DFT results

DFT (LDA) run on AgTaO3 [R-3c], -1.5% uniaxial strain along [0001] finished: volume per atom = 12 Å³/atom; vs measured: unstrained AgTaO3 (R3c): volume 12.10 Å³/atom (diffraction)